First-principles data

Q: What does r²SCAN+rVV10 give for Sr2AlO3Cl (P4/nmm)?
A: The volume is 14.9 Å³/atom.

Q: What does r²SCAN give for AlZnSiN3 (P2_1)?
A: The volume is 10.3 Å³/atom.

Q: What does r²SCAN give for CrSrN2 (P2_1/c)?
A: The volume is 14.8 Å³/atom.

Task: estimate the r²SCAN+U result for Ni6LiKSb2O12 (C2/m).
Answer: volume 12.2 Å³/atom

Task: estimate the r²SCAN+rVV10 result for VCuKRbSe4 (C2).
Answer: volume 27.7 Å³/atom

Task: estimate the r²SCAN result for Ti3WC4 (Pm-3m).
Answer: volume 10.1 Å³/atom

Q: What does GGA-PBEsol give for Al6PtPd2 (Immm)?
A: The volume is 17.0 Å³/atom.

Q: What does r²SCAN+rVV10 give for Cu2SrSiSe4 (I-42m)?
A: The volume is 22.5 Å³/atom.

Task: estimate the r²SCAN result for Zr5ZnGe3 (P63/mcm).
Answer: volume 18.9 Å³/atom

Q: What does r²SCAN give for Ga3BeLiAs4 (I222)?
A: The volume is 19.8 Å³/atom.

Q: What does r²SCAN give for Pa3AsN4 (R-3m)?
A: The volume is 16.2 Å³/atom.

Q: What does r²SCANh give for InTaRu2 (Fm-3m)?
A: The volume is 15.7 Å³/atom.

Task: estimate the r²SCAN result for tetragonal trisodium phosphate.
Answer: volume 12.7 Å³/atom

Q: What does r²SCAN give for Zr12Au4C9Sb6 (P-31m)?
A: The volume is 18.1 Å³/atom.

Q: What does r²SCAN+rVV10 give for Co12Nd12CsSi12 (Cmmm)?
A: The volume is 22.3 Å³/atom.

Task: estimate the r²SCAN+rVV10 result for LaYO2CN2 (P2_1/c).
Answer: volume 13.7 Å³/atom

Task: estimate the r²SCAN result for CoTi2Ta3O12 (Cmm2).
Answer: volume 11.2 Å³/atom

As measured, CaMgSiO4 (Pnma) has a volume of 12.20 Å³/atom (diffraction).
Task: estimate the r²SCAN result for monticellite (calcium magnesium orthosilicate).
Answer: volume 12.1 Å³/atom

Q: What does r²SCAN give for ScBi2K2CsO6 (P-3)?
A: The volume is 20.0 Å³/atom.

Task: estimate the r²SCAN+U result for Ca3V17O20 (R-3m).
Answer: volume 10.5 Å³/atom

Q: What does HSE give for GaAs3O6 (P31c)?
A: The volume is 20.7 Å³/atom.

Q: What does HSE give for V8AlGd7O32 (Fmm2)?
A: The volume is 13.3 Å³/atom.

Q: What does r²SCAN give for Hf3Sc3Hg2PbN5 (P3m1) (NSP calculation)?
A: The volume is 15.2 Å³/atom.

Task: estimate the r²SCAN+U result for V2CuK2O8 (P4bm).
Answer: volume 15.9 Å³/atom

Q: What does r²SCAN give for CdMg6O7 (R-3m)?
A: The volume is 9.8 Å³/atom.

Q: What does r²SCAN+rVV10 give for KSbTe2 (R-3m)?
A: The volume is 35.0 Å³/atom.

Task: estimate the r²SCAN+rVV10 result for SnCa4As4 (P-42_1c).
Answer: volume 27.5 Å³/atom

Q: What does r²SCAN give for Al3ZnCu2RhNi (R3m)?
A: The volume is 12.6 Å³/atom.

Task: estimate the HSE result for NaLa2TaO6 (P21/c).
Answer: volume 13.9 Å³/atom

Q: What does r²SCAN+rVV10 give for W17RuNbS35 (P3m1)?
A: The volume is 17.9 Å³/atom.

Task: estimate the r²SCAN+rVV10 result for Cs2CuTaSe4 (P1).
Answer: volume 33.7 Å³/atom

Measurements on Nb (Im-3m) find a volume of 17.98 Å³/atom (diffraction).
Q: What does r²SCAN give for body-centered cubic niobium?
A: The volume is 18.0 Å³/atom.